First-principles data

CdSe (space group F-43m), on the lattice of CdS
functional: LDA
polycrystalline Poisson's ratio ν (Hill average): 0.461
experimental value: unstrained CdSe (P63mc): Poisson's ratio = 0.37

InScN₂ (space group #164), -1.2% strain applied along the [0001] axis
functional: PBE
unit cell dimension a: 3.276 angstrom
c-axis length: 15.74 angstrom
density ρ: 6.396 g cm⁻³
average nearest-neighbor distance: 2.292 angstrom
shortest N nearest-neighbour distance: 2.255 angstrom
longest N bond length in the first coordination shell: 2.333 angstrom

tetragonal TiPbO₃, -0.8% strain applied along the [110] axis
functional: PET-OMat-S+D3(BJ) (machine-learned potential)
mean atomic volume: 13.0 Å3/atom
experimental value: unstrained TiPbO3 (P4mm): volume = 12.66 Å³/atom (90 K, diffraction)

SbInS₂Te (space group #44)
functional: PBE
density ρ: 4.127 g cm⁻³
average nearest-neighbor distance: 2.589 angstrom
unit cell dimension a: 7.808 angstrom
lattice constant b: 9.077 angstrom
c-axis length: 9.727 angstrom
average distance from the In site to its 4 nearest neighbors: 2.626 angstrom